{"compound": "In6SbAs2P3", "space_group": "P31m, no. 157", "system": "-2% biaxial strain in the (0001) plane", "method": "PET-MAD-S 1.6 (machine-learned potential)", "remark": "without LO-TO splitting", "maximum zone-center phonon frequency (no LO-TO splitting) [cm-1]": 321}
{"compound": "Pt2Zn3", "space_group": "P63/mmc", "system": "on the lattice of Pt2Sn3", "method": "PBEsol", "calculated E_gap [eV]": 0.00}
{"compound": "InGaAsSb", "space_group": "P3m1, no. 156", "method": "LDA+SOC", "near-Fermi-level density of states (DOS, window half-width ≈ 0.2 eV) [states/eV per atom]": 0.114}
{"compound": "HfWN2", "space_group": "P-6m2", "method": "PBEsol", "formation energy from the elements [eV/atom]": -1.10}
{"compound": "Ga2NSb", "space_group": "R3m, no. 160", "method": "PBE+SOC", "near-Fermi-level density of states (DOS, window half-width ≈ 0.2 eV) [states/eV per atom]": 0.313, "⟨v_F⟩ [10⁵ m/s]": 5.039}
{"compound": "PtNi3Ge2Si2", "space_group": "Pm, no. 6", "system": "at 3 GPa", "method": "r2SCAN", "near-Fermi-level density of states (DOS, window half-width ≈ 0.2 eV) [states/eV per atom]": 0.301}
{"compound": "cobalt silver aluminum arsenide Co2Ag2AlAs", "space_group": "P3m1, no. 156", "method": "PBEsol", "remark": "doubtful", "net magnetic moment μ [Bohr magnetons per atom]": 0.00}
{"compound": "zinc-blende AlP", "space_group": "F-43m", "system": "+1.6% biaxial strain in the (001) plane", "method": "PBEsol+D3(BJ)", "mean atomic volume [Å³ per atom]": 20.3}
{"compound": "scandium cobalt germanide Sc3Co2Ge3", "space_group": "Cmcm, no. 63", "system": "+2% biaxial strain in the (001) plane", "method": "LDA", "calculated E_gap [eV]": 0.00}
{"compound": "bismuth gallium oxide BiGaO3", "space_group": "I4/mcm, no. 140", "method": "r2SCAN", "mean atomic volume [Å³ per atom]": 11.5}
{"compound": "Sb6STe8", "system": "sheet, +0.8% biaxial strain in its plane", "method": "TPSS", "ionization potential (IP) [eV]": 4.96}
{"compound": "Al-Cu compound AlCu", "space_group": "Pm-3m, no. 221", "system": "at 4 GPa", "method": "AM05", "near-Fermi-level density of states (DOS, window half-width ≈ 0.2 eV) [states/eV per atom]": 0.299}
{"compound": "titanium sulfide TiS2", "space_group": "Fm-3m, no. 225", "system": "at 4 GPa", "method": "LDA", "remark": "doubtful: it includes the strain energy of another functional's geometry", "enthalpy with the P42/nmc phase taken as zero [meV atom⁻¹]": 71.47}
{"compound": "barium hafnium ruthenium oxide Ba2HfRuO6", "space_group": "P4/mmm, no. 123", "system": "-1.6% biaxial strain in the (001) plane", "method": "HSE03", "remark": "not the ground state; doubtful: the run may have ended in a false, metastable or unconverged electronic or spin state", "largest local spin magnetic moment μ_spin [Bohr magnetons]": 0.091}
{"compound": "Ni-Cu-Zn compound NiCu2Zn", "space_group": "P4/mmm, no. 123", "method": "PBEsol", "mean atomic volume [Å³ per atom]": 11.5, "experiment": "volume = 12.01 Å³/atom (diffraction)"}
{"compound": "ordered In0.5Ga0.5P", "space_group": "P4/mmm, no. 123", "method": "PBE", "remark": "doubtful", "⟨v_F⟩ [10⁵ m/s]": 9.672}
{"compound": "Pt-Ag-Cu-Al compound Pt5AgCu3Al3", "space_group": "P2/m, no. 10", "method": "MACE-MPA-0 (machine-learned potential)", "formation energy from the elements [eV/atom]": -0.60}
{"compound": "ordered Sn0.5Ge0.25Si0.25", "space_group": "P-4m2, no. 115", "system": "+0.5% uniaxial strain along [110]", "method": "r2SCAN", "lattice parameter a [Å]": 4.304, "lattice constant c [Å]": 6.043, "theoretical density [g/cm3]": 5.015, "avg. NN distance r_NN [Å]": 2.622, "minimum first-shell coordination distance d_min of Si [Å]": 2.615, "maximum first-shell Si–neighbour separation r_max [Å]": 2.615}
{"compound": "manganese sulfide MnS2", "space_group": "Pnnm, no. 58", "method": "r2SCAN", "net magnetic moment μ [Bohr magnetons per atom]": 0.00}
{"compound": "TiTaNbO6", "space_group": "C2/m", "method": "PBE", "remark": "doubtful: it includes the strain energy of another functional's geometry", "formation energy from the elements [eV/atom]": -2.77}
{"compound": "MnZnTi2O6", "space_group": "R3", "method": "PBE", "lattice parameter a [Å]": 5.141, "lattice constant c [Å]": 14.18, "theoretical density [g/cm3]": 4.789, "avg. NN distance r_NN [Å]": 1.927}
{"compound": "TiBiFe2O6", "space_group": "R3", "method": "LAK", "net magnetic moment μ [Bohr magnetons per atom]": 0.00}
{"compound": "lithium antimonide Li3Sb", "space_group": "Fm-3m, no. 225", "system": "+1.2% biaxial strain in the (111) plane", "method": "GW (G0W0 from PBEsol)", "calculated E_gap [eV]": 1.26, "experiment": "unstrained Li3Sb (β, Fm-3m): band gap = 1.25 eV"}
{"compound": "Pt-Zn-Sn compound Pt3Zn3Sn2", "space_group": "Pm, no. 6", "system": "+1.2% shear strain between [010] and [100]", "method": "BLYP", "remark": "doubtful: it relaxed to a cell whose proportions differ from the given one's by over 8%", "calculated E_gap [eV]": 0.00}
{"compound": "Mn-Co compound MnCo3", "space_group": "P4/mmm, no. 123", "system": "+1% biaxial strain in the (001) plane", "method": "PBEsol", "⟨v_F⟩ [10⁵ m/s]": 2.040, "spin polarization P close to the Fermi level [%]": -42.09, "largest local spin magnetic moment μ_spin [Bohr magnetons]": 2.969, "total energy per atom referenced to zero strain [meV atom⁻¹]": 1.526, "average in-plane stress (tensile positive) [GPa]": 2.123, "experiment": "unstrained Co0.75Mn0.25 (alloy, Fm-3m): ordered moment = 0.6 μB (for Co, average moment)"}
{"compound": "ordered W0.5Mo0.5Te2", "space_group": "Pmn21, no. 31", "system": "-0.5% biaxial strain in the (001) plane", "method": "optB88-vdW", "calculated E_gap [eV]": 0.00}
{"compound": "Nb-Mo-Al compound NbMoAl10", "space_group": "R-3, no. 148", "method": "PBEsol", "near-Fermi-level density of states (DOS, window half-width ≈ 0.4 eV) [states/eV per atom]": 0.226}
{"compound": "molybdenum sulfide MoS2", "system": "sheet", "method": "HSE06@PBE", "E_vac − E_CBM [eV]": 3.71}
{"compound": "Fe-Co-Pt compound FeCoPt", "space_group": "P3m1, no. 156", "system": "on the lattice of FeCoNi", "method": "PBEsol", "near-Fermi-level density of states (DOS, window half-width ≈ 0.2 eV) [states/eV per atom]": 1.317, "⟨v_F⟩ [10⁵ m/s]": 3.204, "spin polarization P close to the Fermi level [%]": 29.77, "largest local spin magnetic moment μ_spin [Bohr magnetons]": 1.485, "intraband plasma frequency ω_p (isotropic average) [eV]": 6.979, "unscreened plasma energy in the basal plane [eV]": 7.633}
{"compound": "Mg2TiGeO6", "space_group": "R3, no. 146", "system": "+1.6% uniaxial strain along [0001], other dimensions held", "method": "PBEsol", "conduction-band effective mass [m0]": 1.33}
{"compound": "antifluorite Mg2Ge", "space_group": "Fm-3m, no. 225", "method": "r2SCAN", "theoretical density [g/cm3]": 3.139, "avg. NN distance r_NN [Å]": 2.751, "lattice parameter a [Å]": 6.354, "average of the 8 shortest interatomic distances from the Ge site [Å]": 2.751, "experiment": "density = 3.09 g/cm³ (298 K), a = 6.39 Å"}
{"compound": "wurtzite AlAs", "space_group": "P63mc, no. 186", "system": "-3% biaxial strain in the (10-10) plane, other dimensions held", "method": "PBEsol", "avg. NN distance r_NN [Å]": 2.409, "minimum first-shell coordination distance d_min of As [Å]": 2.409, "maximum first-shell As–neighbour separation r_max [Å]": 2.420}